Simulation summary

Calculations on lautite (CuAsS) with MACE-MPA-0 (machine-learned potential) yield a heat of formation of -0.18 eV atom⁻¹. Measurements on CuAsS (Pnma) find a formation enthalpy of -64.3 kJ/mol, or -0.222 eV per atom (at 298 K, by electromotive force measurements).
With vdW-DF-cx, we obtain for tetragonal BaPdAgSb2 [P4/nmm] (remark: doubtful: it includes the strain energy of another functional's geometry) a heat of formation of -0.70 eV atom⁻¹.
Calculations on hexagonal Ni3Cd [P63/mmc] with HSE06 (remark: doubtful: the cell isn't fully relaxed) yield a heat of formation of 0.05 eV atom⁻¹.
Calculations on orthorhombic CoNiCuAl3 [Pmmm] (1/1 SL) with r²SCAN (remark: doubtful: it includes the strain energy of another functional's geometry) yield a heat of formation of -0.50 eV atom⁻¹.
With OFR2, we obtain for orthorhombic CsRbCd2SbBi [Pma2] (2/2 SL) (remark: doubtful: it includes the strain energy of another functional's geometry) a heat of formation of -0.42 eV atom⁻¹.
With r²SCAN+D3(BJ), we obtain for WMoP2Br2 [P3m1] a heat of formation of -0.26 eV atom⁻¹.
With rSCAN, we obtain for triclinic ordered SnBiTe1.5Se1.5 [P-1] (2/2 SL) (remark: doubtful: it includes the strain energy of another functional's geometry) a heat of formation of -0.29 eV atom⁻¹.
With PBEsol, we obtain for V3Al [Pm-3n] a heat of formation of -0.13 eV atom⁻¹.
With mBEEF, we obtain for orthorhombic Pd3Cu2Sb [Cmmm] (remark: doubtful: it includes the strain energy of another functional's geometry) a heat of formation of -0.32 eV atom⁻¹.
Calculations on tetragonal CoSnPb [P4/nbm] (2/2 SL) with r²SCAN yield a heat of formation of 0.27 eV atom⁻¹.
With RPA@r²SCAN, we obtain for cubic Mg2Si [Fm-3m] (remark: doubtful: it includes the strain energy of another functional's geometry) a heat of formation of -0.23 eV atom⁻¹. Experimentally, it has a formation enthalpy of -63.59 kJ/mol (cubic).
With r²SCAN, we obtain for RhCo4 [C2/m] (remark: doubtful: it includes the strain energy of another functional's geometry) a heat of formation of 0.02 eV atom⁻¹.
With PBEsol, we obtain for NaPoSe2 [I41/amd] a heat of formation of -0.54 eV atom⁻¹.
With r²SCAN, we obtain for tetragonal Hf4CN2 [I-4m2] a heat of formation of -1.47 eV atom⁻¹.
With r²SCAN, we obtain for orthorhombic Pt2Ag5Au5 [Pmmm] (1/1 SL) a heat of formation of -0.05 eV atom⁻¹.
Calculations on trigonal AgAuAl2S4 [P3m1] (2/2 SL) with PBEsol yield a heat of formation of -0.67 eV atom⁻¹.